Calculated properties

PdSb2 (Pa-3)
functional: PET-OMAD-S (machine-learned potential)
mean atomic volume: 22.5 Å3/atom
experimental value: volume 22.45 Å³/atom (diffraction)

S<sub>4</sub>TaW, 2D form, uniaxially strained in-plane by -1.5%, normal to a shortest lattice vector
functional: DFT (PBEsol)
remark: without LO-TO splitting
highest optical phonon frequency at Γ: 398 1/cm